1. Mg2AuGa2 (C2/m), copper atom occupying a gold lattice site, on 1 of 6 sublattice sites: r²SCAN a 9.929 Å, cell length b 3.543 Å, length of lattice vector c 11.14 Å, ⟨d⟩ from the doped site to its 9 NNs 2.682 Å, relative variation of the volume per atom -1.564 %
2. ScTiCu4GaAl (P4/mmm), Ni substituting for Cu, 1 in 16: r²SCAN a 4.262 Å, length of lattice vector c 6.089 Å, ⟨d⟩ from the doped site to its 14 NNs 2.783 Å, relative variation of the volume per atom -0.412 %
3. MnFe2PtNi2 (Pm), Li substituting for Ni (next to 6 Fe, 2 Mn, 3 Ni and 1 Pt), 12.5% Li: GGA-PBEsol a 4.408 Å, cell length b 2.631 Å, length of lattice vector c 6.242 Å, ⟨d⟩ from the doped site to its 12 NNs 2.581 Å, relative variation of the volume per atom 0.371 %
4. MgPdCuO4 (Imma), zinc atom occupying a copper lattice site, on 1 of 4 sublattice sites: r²SCAN a 5.794 Å, cell length b 5.971 Å, length of lattice vector c 8.942 Å, ⟨d⟩ from the doped site to its 4 NNs 2.033 Å, relative variation of the volume per atom 0.095 %
5. TaMnPt2 (P4/mmm), niobium atom occupying a tantalum lattice site, on 1 of 8 sublattice sites: r²SCAN a 3.898 Å, length of lattice vector c 3.969 Å, ⟨d⟩ from the doped site to its 12 NNs 2.778 Å, relative variation of the volume per atom 0.168 %
6. Zn4SSe3 (Cm): HSE a 13.21 Å, cell length b 3.982 Å, length of lattice vector c 6.897 Å, D_calc 4.933 g/cm^3, ⟨dNN⟩ 2.409 Å, interaxial angle β in the conventional cell 100.0 °
7. InSb-IV (Cmcm), Ag substituting for In (site 2 of 2), 1 in 12: GGA-PBEsol a 5.985 Å, cell length b 6.101 Å, length of lattice vector c 17.68 Å, ⟨d⟩ from the doped site to its 8 NNs 3.083 Å, relative variation of the volume per atom -1.271 %
8. Ge2As2Te5 (P-3m1), zirconium atom occupying a tellurium lattice site (next to 3 As), on 1 of 20 sublattice sites: r2SCAN+rVV10 a 4.098 Å, length of lattice vector c 16.87 Å, ⟨d⟩ from the doped site to its 3 NNs 2.888 Å, relative variation of the volume per atom -0.566 %
9. CuZn2P2O8 (P-1), magnesium atom occupying a zinc lattice site, on 1 of 4 sublattice sites: GGA-PBEsol a 4.853 Å, cell length b 5.235 Å, length of lattice vector c 6.478 Å, ⟨d⟩ from the doped site to its 5 NNs 2.039 Å, relative variation of the volume per atom 0.028 %
10. ZnS (P3m1), Ta substituting for Zn (site 2 of 8), 1 in 24: r²SCAN a 3.823 Å, length of lattice vector c 24.97 Å, ⟨d⟩ from the doped site to its 4 NNs 2.433 Å, relative variation of the volume per atom 0.914 %
11. Sr2PtZn7 (C222): r²SCAN a 5.982 Å, cell length b 6.026 Å, length of lattice vector c 10.95 Å
12. SrZnO2 (Pnma): HSE a 5.848 Å, cell length b 3.334 Å, length of lattice vector c 11.33 Å, D_calc 5.562 g/cm^3, ⟨dNN⟩ 2.115 Å, shortest interatomic distance d_min 1.950 Å [experimental value: a = 5.84, b = 3.35, c = 11.37 Å (diffraction, on the paper's own axes)]
13. ScTi3Fe8 (R3m), Cr substituting for Fe (site 1 of 4), 1 in 24: r²SCAN (remark: doubtful) a 4.876 Å, length of lattice vector c 23.83 Å, ⟨d⟩ from the doped site to its 6 NNs 2.449 Å, relative variation of the volume per atom 0.139 %
14. Y3Ag3Si2Ge (P-62m): r²SCAN a 7.071 Å, length of lattice vector c 4.210 Å, D_calc 6.551 g/cm^3, ⟨dNN⟩ 2.773 Å, shortest interatomic distance d_min 2.670 Å
15. In3Al2P3Sb2 (Cm): r²SCAN a 7.342 Å, cell length b 4.239 Å, length of lattice vector c 17.57 Å
16. Ca2Rh4GaSn3 (C222), lead atom occupying a tin lattice site (4-fold site), on 1 of 9 sublattice sites: r²SCAN a 6.226 Å, cell length b 6.224 Å, length of lattice vector c 10.68 Å, ⟨d⟩ from the doped site to its 4 NNs 2.636 Å, relative variation of the volume per atom 0.648 %